{"formula": "PtTl2", "sg": "I4/mcm", "lab value": "volume 21.58 Å³/atom (diffraction)", "xc": "PBE", "atomic volume [Å3/atom]": 23.4}
{"formula": "KLaCu2Sb2", "sg": "P-3m1", "xc": "r²SCAN", "atomic volume [Å3/atom]": 27.2}
{"formula": "Pd5P", "sg": "Cmcm", "xc": "r²SCAN", "atomic volume [Å3/atom]": 14.6}
{"formula": "K3Br2Cl", "sg": "P-3m1", "xc": "r²SCAN", "atomic volume [Å3/atom]": 34.3}
{"formula": "YZrSi2", "sg": "Pmn21", "xc": "r²SCAN", "atomic volume [Å3/atom]": 19.6}
{"formula": "Li8HgCd3Cl16", "sg": "C2/m", "xc": "r2SCAN+rVV10", "atomic volume [Å3/atom]": 21.3}
{"formula": "CsTa3SnSb4", "sg": "P6/mmm", "xc": "r2SCAN+rVV10", "atomic volume [Å3/atom]": 29.4}
{"formula": "CsPdBr3", "sg": "Pm-3m", "case": "no spin", "xc": "r2SCAN+rVV10", "atomic volume [Å3/atom]": 28.6}
{"formula": "double perovskite Ba2MnMoO6", "lab value": "volume 13.62 Å³/atom (diffraction)", "xc": "r2SCAN+U", "atomic volume [Å3/atom]": 13.8}
{"formula": "MgAl2Si2", "sg": "P-3m1", "xc": "r²SCAN", "atomic volume [Å3/atom]": 19.1}
{"formula": "K5GdO4", "sg": "Pmmn", "xc": "r²SCAN", "atomic volume [Å3/atom]": 22.3}
{"formula": "KCuTe", "sg": "P4/nmm", "lab value": "KCuTe (P63/mmc): volume 28.57 Å³/atom (diffraction)", "xc": "r2SCAN+rVV10", "atomic volume [Å3/atom]": 26.5}
{"formula": "BaSbO2I", "sg": "P4/nmm", "xc": "r2SCAN+rVV10", "atomic volume [Å3/atom]": 23.6}
{"formula": "Ca5S3Cl4", "sg": "C2/m", "xc": "r²SCAN", "atomic volume [Å3/atom]": 27.3}
{"formula": "YOBr", "sg": "P4/nmm", "xc": "HSE06+D3", "atomic volume [Å3/atom]": 19.2}
{"formula": "Cs2NiF6", "sg": "Fm-3m", "xc": "r2SCAN+U", "atomic volume [Å3/atom]": 19.5}
{"formula": "TaOF2", "sg": "Cmmm", "xc": "HSE06+D3", "atomic volume [Å3/atom]": 15.7}
{"formula": "AlMoReO8", "sg": "P3m1", "xc": "r²SCAN", "atomic volume [Å3/atom]": 14.8}
{"formula": "Na3PO4", "sg": "R3c", "xc": "r²SCAN", "atomic volume [Å3/atom]": 12.6}
{"formula": "BaSi2O5", "sg": "Pmn21", "lab value": "BaSi2O5 (Pnma): volume 15.05 Å³/atom (diffraction)", "xc": "r2SCAN+rVV10", "atomic volume [Å3/atom]": 14.9}
{"formula": "Ba2SrPd2", "sg": "R-3m", "xc": "r²SCAN", "atomic volume [Å3/atom]": 39.6}
{"formula": "SrLa2C6", "sg": "Fmmm", "xc": "r2SCAN+rVV10", "atomic volume [Å3/atom]": 17.3}
{"formula": "SrBe2N2", "sg": "I4/mcm", "lab value": "volume 11.93 Å³/atom (diffraction)", "xc": "r²SCAN", "atomic volume [Å3/atom]": 11.8}
{"formula": "CaHPO4", "sg": "Cmc21", "lab value": "CaHPO4 (P1): volume 11.05 Å³/atom (diffraction)", "xc": "r²SCAN", "atomic volume [Å3/atom]": 11.6}
{"formula": "RaAuBi", "sg": "P63/mmc", "xc": "r2SCAN+rVV10", "atomic volume [Å3/atom]": 34.1}
{"formula": "InSbO4", "sg": "I41md", "xc": "r²SCAN", "atomic volume [Å3/atom]": 12.3}
{"formula": "CsPd3Pb5", "sg": "P6/mmm", "case": "no spin", "xc": "r2SCAN+rVV10", "atomic volume [Å3/atom]": 28.0}
{"formula": "NbSe2Br2", "sg": "P-1", "lab value": "volume 26.08 Å³/atom (293 K, diffraction)", "xc": "HSE06+D3", "atomic volume [Å3/atom]": 24.5}
{"formula": "Sc3SnB", "sg": "Pm-3m", "lab value": "volume 19.10 Å³/atom (diffraction)", "xc": "r2SCAN+rVV10", "atomic volume [Å3/atom]": 19.9}
{"formula": "ThFeH6", "sg": "R-3m", "xc": "r²SCAN", "atomic volume [Å3/atom]": 7.8}
{"formula": "CeNiSn", "sg": "Pnma", "lab value": "volume 21.77 Å³/atom (diffraction)", "xc": "r²SCAN", "atomic volume [Å3/atom]": 21.6}
{"formula": "Rb2BeSiO4", "sg": "F-43m", "xc": "r²SCAN", "atomic volume [Å3/atom]": 13.4}